## Rh3Ru [Pm-3m], on the lattice of Rh3Co
PET-OMat-S (machine-learned potential) results
remark: without LO-TO splitting
highest Γ-point phonon frequency: 229 cm⁻¹

## tetragonal CaRhSiN [P4/nmm]
DFT (LDA) results
ΔE_f: -1.2 eV per atom

## Ge7S2SeTe4 [R3m]
DFT-r2SCAN results
ΔE_f: -0.1 eV per atom

## tetragonal silver indium fluoride (Ag5InF8) [I-4]
DFT-r2SCAN results
ΔE_f: -1.6 eV per atom

## orthorhombic ruthenium copper platinum oxide (Ru2CuPtO8) [Immm]
PET-OMat-S (machine-learned potential) results
softest optical mode frequency at q = 0 (negative if unstable): 133.7 cm⁻¹

## monoclinic Zn4Hg2Se4TeS [Cm]
PET-MAD-S 1.6 (machine-learned potential) results
remark: without LO-TO splitting
highest Γ-point phonon frequency: 261 cm⁻¹

## chalcopyrite GaAlAs2
HSEsol results
calculated minimum direct energy gap: 2.006 eV

## rhombohedral Ga3Al2P3Sb2 [R3m]
PET-OMAD-S (machine-learned potential) results
ΔE_f: -0.3 eV per atom

## tetragonal LaPdGe2Si [I4mm]
DFT (LDA) results
volume per atom: 19 Å³/atom

## cubic intermetallic TiNiCuAl [F-43m]
BLYP results
ΔE_f: -0.5 eV per atom

## cubic intermetallic MgTaRu2 [Fm-3m]
DFT-r2SCAN results
volume per atom: 15 Å³/atom

## tetragonal intermetallic Sc2CoIn [P4/mmm], -1% biaxial strain in the (100) plane
WC results
net magnetization: 0.2 μB/atom

## Ti2AgAl3 [R-3m]
DFT-PBEsol results
volume per atom: 16 Å³/atom

## PdFeOTe [P4/nmm], -1% uniaxial strain along [110]
optB88-vdW+U results
net magnetization: 1.0 μB/atom

## tetragonal molybdenum ruthenium rhodium silicide (MoRuRhSi) [I4/mmm]
r2SCAN+SOC results
calculated band gap: 0.0 eV

## pyrite-type SnN2
DFT-PBEsol results
Voigt-Reuss-Hill Poisson ratio ν_VRH: 0.202
longitudinal acoustic velocity (polycrystalline average): 7.252 km s⁻¹
transverse wave speed c_T in a polycrystalline solid: 4.430 km s⁻¹
Debye temperature from elastic wave velocities: 654.8 K

## AgGa3As2Te2 [P-4m2]
DFT (LDA) results
remark: without LO-TO splitting
highest Γ-point phonon frequency: 257 cm⁻¹

## tetragonal Cd4S2SeTe [I-42m]
DFT-PBEsol results
remark: doubtful
static k value: 11

## orthorhombic intermetallic CaSn2 [Cmcm]
HISS results
remark: without LO-TO splitting
highest Γ-point phonon frequency: 209 cm⁻¹

## HfZrTa2Ge2 [I4mm], -0.5% uniaxial strain along [110]
DFT-r2SCAN results
volume per atom: 18 Å³/atom

## tetragonal calcium copper gold nitride (Ca2CuAuN) [P4/mmm]
DFT-PBEsol results
calculated band gap: 0.0 eV

## monoclinic In3Al2N3P2 [Cm]
DFT-HSE06 results
ΔE_f: -0.3 eV per atom

## tetragonal Cd5S3Te2 [I-4m2], -2.25% uniaxial strain along [001]
DFT-r2SCAN results
E_strained − E_unstrained: 0.946 meV atom⁻¹
uniaxial stress (tension positive): -0.446 GPa

## SO3 [P21/c], +2.25% biaxial strain in the (001) plane
r2SCAN+D3(BJ) results
volume per atom: 13 Å³/atom
measured: unstrained SO3 (P21/c): volume = 13.78 Å³/atom (diffraction)